First-principles data

When strontium tin arsenide (SrSn2As2) (R-3m, No. 166) (-0.8% biaxial strain in the (0001) plane) is calculated with GGA-PBEsol (remark: without LO-TO splitting), the highest-frequency Γ mode without LO–TO splitting is 192 cm^-1.
We ran SevenNet-l3i5 (machine-learned potential) on LaInScAlO6 (I-4, No. 82) (remark: without LO-TO splitting) and found that its highest-frequency Γ mode without LO–TO splitting is 740 cm^-1.
When cesium barium bromide (CsBaBr3) (Pnma, No. 62) is calculated with LDA (remark: without LO-TO splitting), the highest-frequency Γ mode without LO–TO splitting is 147 cm^-1.
When nickel zinc selenide (NiZnSe2) (R-3m, No. 166) is calculated with GGA-PBEsol (remark: without LO-TO splitting), the highest-frequency Γ mode without LO–TO splitting is 217 cm^-1.
When gallium indium nitride (GaInN2) (R3m, No. 160) is calculated with GGA-PBEsol (remark: without LO-TO splitting), the highest-frequency Γ mode without LO–TO splitting is 647 cm^-1.
Measurements on Te (P3121) find a highest zone-centre phonon of 141 cm⁻¹ (Raman at room temperature). When trigonal Te (P3121) is calculated with PET-OMat-S+D3(BJ) (machine-learned potential) (remark: without LO-TO splitting), the highest-frequency Γ mode without LO–TO splitting is 134 cm^-1.
When tantalum niobium vanadium nitride (TaNbVN3) (P3m1, No. 156) is calculated with PET-OMAD-S (machine-learned potential) (remark: without LO-TO splitting), the highest-frequency Γ mode without LO–TO splitting is 628 cm^-1.
We ran r²SCAN+rVV10 on TiMoAlC (P-3m1) (+3% biaxial strain in the (0001) plane) (remark: without LO-TO splitting) and found that its highest-frequency Γ mode without LO–TO splitting is 613 cm^-1.